Within HSE06, tetragonal ordered YTa0.5Nb0.5Si (P-4m2) is found to have a volume of 20.6 Å³ per atom.

Within rigid-ion Morse (force field), Ca2TiO4 (P4122) (remark: without LO-TO splitting) is found to have a top optical phonon of 772 cm⁻¹.

SrO2 (Pnma) (-0.8% biaxial strain in the (001) plane) was studied in r²SCAN, where its volume equals 17.4 Å³ per atom. In experiments on unstrained SrO2 (I4/mmm), the volume is 13.76 Å³/atom (diffraction).

Within PBEsol+D3, monoclinic ordered Mg0.6Zn0.3Hg0.1S0.2Te0.8 (Cm) is found to have a calculated band gap of 0.73 eV.

rhombohedral In4Al3P3As4 (R3m) (4.5 GPa) was studied in revPBE0, where its calculated smallest direct gap equals 2.596 eV.

Ba3In2As2P2 (Cm) (+1.5% biaxial strain in the (001) plane) was studied in HSE06, where its lattice constant a equals 15.18 Å, its lattice constant b equals 4.495 Å, its lattice constant c equals 10.94 Å, its density equals 4.830 g/cm³, its mean distance to the nearest neighbour equals 2.788 Å and its shortest distance from Ba to its first shell of neighbours equals 3.108 Å.

Within PBEsol, hexagonal Ni5Cu (P-6m2) (ε_biax = +0.75% in the (0001) plane) is found to have a lattice constant a of 2.472 Å, a lattice constant c of 12.08 Å, a density of 9.277 g/cm³, a mean distance to the nearest neighbour of 2.452 Å, a shortest distance from Cu to its first shell of neighbours of 2.472 Å and a longest distance from Cu to its first shell of neighbours of 2.504 Å.

Within PET-OMat-S (machine-learned potential), tetragonal PrRhSi (P4/nmm) is found to have a shear modulus (Hill average) of 41.46 GPa, a Young's modulus (Hill average) of 99.44 GPa, an elastic constant C11 of 172.7 GPa, an elastic constant C12 of 66.29 GPa, an elastic constant C13 of 39.53 GPa and an elastic constant C33 of 35.75 GPa.